Computed values

Compound, Space group, lab value, Functional, Formation energy [eV per atom]
ThAl2, P6/mmm, "formation enthalpy -140 kJ/mol (298 K, direct synthesis calorimetry)", SevenNet-l3i5 (machine-learned potential), -0.47